DFT results

| crystal | symmetry | case | theory | remark | calculated band-gap energy [eV] | lab value |
|---|---|---|---|---|---|---|
| wurtzite gallium nitride | P63mc, no. 186 | (10-10) slab, 11.0 Å film | HSE06@PBE | - | 2.85 | bulk GaN (P63mc): band gap 3.4 eV (bulk) |
| Al6As2PSb3 | Cm, no. 8 | - | HSE06 | - | 1.09 | - |
| W6Ta | C2/m, no. 12 | (001) slab, 7.0 Å film | PBE | - | 0.00 | - |
| SnGe2Se3 | Cm, no. 8 | (010) slab, 8.0 Å film | PBEsol | - | 0.75 | - |
| ZrSi2 | Fddd | (110) surface, 6.6 Å film | r²SCAN | - | 0.00 | bulk ZrSi2 (phase not stated): band gap 0 eV (metallic, no gap) |
| aluminum nitride | F-43m, no. 216 | - | PBEsol | - | 3.18 | band gap 5.34 eV (zincblende) |
| Bi2Te2Se | R-3m, no. 166 | isolated sheet, 3 layers | LDA | - | 0.31 | bulk Bi2Te2Se (tetradymite, rhombohedral, R-3m): band gap 0.26 eV (powder, 300 K, diffuse reflectance FT-IR) |
| orthorhombic lanthanum scandate | - | - | HSE06 | - | 5.90 | band gap 6.0 eV (onset of optical conductivity) |
| Zn3BN3 | P4/mmm, no. 123 | - | PBE | - | 0.00 | - |
| ZnK4P2 | R-3m, no. 166 | (11-20) slab, 5.7 Å film | HSE06 | - | 0.98 | - |
| NbNiO4 | P2/c, no. 13 | - | HSE06 | - | 1.61 | - |
| rock-salt LuBi | Fm-3m | (001) surface, 6.2 Å film | revPBE | - | 0.00 | bulk LuBi (Fm-3m): band gap 0 eV (metallic, no gap) |
| Ga2AlAs3 | P3m1, no. 156 | (11-20) slab, 10.0 Å film | HSE06@PBE | - | 1.42 | - |
| LaNaTe2 | R-3m, no. 166 | - | LDA | - | 1.44 | - |
| Cd2SnF6 | I4/mmm, no. 139 | (100) slab, 7.9 Å film | optB88-vdW | - | 1.42 | - |
| LaCo2Ge2 | I4/mmm | - | r²SCAN+rVV10+SOC | - | 0.00 | - |
| CoP2 | P21/c | (010) surface, 11.1 Å film | PBE | doubtful: the gap is so narrow that the bands may be crossed or inverted | 0.12 | bulk CoP2 (P21/c): band gap 0.34 eV (powder, temperature dependence of resistivity) |
| MoWO6 | Amm2, no. 38 | - | PBEsol | doubtful | 1.39 | - |
| Ga5PAs4 | R3m | (11-20) surface, 4.0 Å film | revTPSS | - | 1.65 | bulk Ga5PAs4 (alloy, F-43m): band gap 1.62 eV (300 K) |
| NbVO4 | P21/c, no. 14 | (010) slab, 7.1 Å film | r²SCAN+D3(BJ) | - | 0.00 | - |
| Ti2PtZn | P4mm | - | LDA | - | 0.00 | - |
| potassium nitrate-III | - | (11-20) slab, 8.3 Å film | PBE | - | 2.90 | - |
| GeSiO4 | P21, no. 4 | (100) slab, 4.3 Å film | MS2 | - | 4.77 | - |
| GaInO3 | R3c, no. 161 | - | HSE06@PBE | - | 3.32 | GaInO3 (β-Ga2O3 type, C2/m): band gap 3.3 eV (approximate) |
| NaK3Te2O6 | P-3, no. 147 | - | HSE06@PBE | - | 4.77 | - |
| hafnium carbide | - | film, in (110) orientation,, about 10 Å thick, with Zr for the outermost Hf | PBEsol | - | 0.00 | - |
| Cd3S2Se | P3m1, no. 156 | (11-20) slab, 4.3 Å film | GLLB-SC | - | 3.65 | - |
| vacancy-ordered double perovskite cesium hexachlorotitanate | - | (111) slab, 11.8 Å film | PBEsol | - | 2.31 | Cs2TiCl6 (Fm-3m): optical gap 2.54 eV (film, optical absorption onset) |
| Zr7HfC6N2 | C2/m, no. 12 | - | PBEsol | - | 0.00 | - |
| In3PAsSb | Imm2, no. 44 | (100) slab, 8.6 Å film | r²SCAN | - | 1.02 | - |
| WNbTe4 | Pmn21, no. 31 | isolated sheet, 1 layer | PBE | - | 0.00 | - |
| 2H-silver | - | (0001) slab, 11.8 Å film | r²SCAN+D3(BJ) | - | 0.00 | bulk Ag (Fm-3m): band gap 0 eV (a metal, no gap) |